| Compound | Symmetry | Theory | Result | experimental value |
|---|---|---|---|---|
| Mn2CoGe | Imm2 | r²SCAN | maximum local magnetic moment 3.50 Bohr magnetons; magnetization 0.00 T; abs(P(EF)) 0.00 %; E(lowest non-FM order) − E(FM) -43 meV per magnetic atom | Mn2CoGe (F-43m): saturation moment per atom = 0.7475 μB (polycrystal, 5 K, SQUID) |
| NiFe2O4 | I212121 | r²SCAN+U | spin-spiral energy gain over the lowest collinear state 5.7 meV per magnetic atom | - |